Sn3Pt2Se10 in P-3m1, +1% biaxial strain in the (0001) plane by r²SCAN+D3(BJ) → atomic volume 24 A^3/atom
corundum-type Ti$_2$O$_3$ in R$\bar{3}$c, no. 167 by GFN1-xTB (tight binding) → atomic volume 9 A^3/atom; vs experimental value: volume 10.53 Å³/atom (diffraction)
rhombohedral YCo$_2$NiGa$_4$ in R$\bar{3}$m, no. 166, -1% uniaxial deformation along [0001] by r²SCAN+rVV10 → atomic volume 15 A^3/atom
cubic KSbF$_6$ in Fm$\bar{3}$m, no. 225, +1% uniaxial deformation along [001] by DFT-LDA → atomic volume 21 A^3/atom